First-principles data

When K3CuC4N4 (space group R3c) is calculated with hybrid DFT (HSE06), the calculated smallest direct gap is 5.659 eV.

We ran DFT (r2SCAN) on ordered ScTa0.5Nb0.5O4 (space group C2, no. 5) and found that its highest zone-centre vibration of the computed cell is 817.3 cm⁻¹ and its energy of mixing from ScTaO4 and ScNbO4 in the C2/c structure is 0.319 meV/atom.

We ran DFT (LDA) on F2LaO2Y (space group P4mm, no. 99) (remark: doubtful: the cell and its end members may not have kept one structure) and found that its energy of mixing from YOF and LaOF in the P4/nmm structure is 31.91 meV/atom.

We ran mTASK on K2O4PTl (space group Imm2, no. 44) (remark: doubtful) and found that its mean electron effective mass is 1.26 m_e.

In experiments on unstrained In2S3 (β, tetragonal, spinel type, I41/amd), the smallest direct gap is 2.03 eV. We ran hybrid DFT (HSE06) on In2S3 (space group Imm2) (+2% uniaxial strain along [100], other dimensions held) and found that its calculated smallest direct gap is 1.947 eV.

We ran PET-OMAD-S (machine-learned potential) on PtRh (space group R-3m, no. 166) and found that its shear modulus (Hill average) is 125.5 GPa, its Young's modulus (Hill average) is 327.4 GPa, its elastic constant C11 is 456.3 GPa, its elastic constant C12 is 203.7 GPa, its elastic constant C13 is 175.9 GPa and its elastic constant C33 is 481.2 GPa.

We ran revPBE0 on ordered Mg0.75Cd0.25O (space group P-6m2, no. 187) and found that its calculated smallest direct gap is 3.897 eV.

We ran evGW@r2SCAN on Na2PtSe2 (space group Cmc21) and found that its calculated smallest direct gap is 2.870 eV.

We ran hybrid DFT (HSE06) on C49 HfSi2 (space group Cmcm) (at 4 GPa) (remark: without LO-TO splitting) and found that its highest zone-center phonon frequency is 465 cm-1.

In the lab, unstrained Si (Fd-3m) shows a smallest direct gap of 3.4 eV (298 K, at Γ). When hexagonal diamond Si (space group P63/mmc) (-1% uniaxial strain along [0001]) is calculated with WC, the calculated smallest direct gap is 0.873 eV.

We ran DFT (r2SCAN) on Cd2MgS3 (space group P3m1, no. 156) (ε_biax = -1% in the (0001) plane) and found that its lowest optical phonon at the zone centre (negative if imaginary) is 27.50 cm⁻¹, its mean electronic relative permittivity is 4.802 and its long-wavelength refractive index (mean over directions) is 2.191.

We ran DFT-PBEsol on CN2VZr2 (space group Cm, no. 8) and found that its formation energy is -1.0 eV/atom.

We ran SevenNet-0 (machine-learned potential) on K2LaYO4 (space group P2/m) and found that its lowest optical phonon at the zone centre (negative if imaginary) is 84.93 cm⁻¹.

We ran DFT-PBEsol on CaPt2ScZn (space group I-4m2, no. 119) (remark: without LO-TO splitting) and found that its highest zone-center phonon frequency is 260 cm-1.

Experiment gives unstrained Co2Nb (Fd-3m) a volume of 12.95 Å³/atom (diffraction). When C15 Co2Nb (space group Fd-3m, no. 227) (ε_biax = +2% in the (001) plane) is calculated with OFR2, the volume is 12 Å³/atom.

We ran LDA (VWN) on NbSe4Zr (space group I-4m2, no. 119) (uniaxial strain ε = -1.5% along [001]) and found that its calculated band gap is 0.0 eV.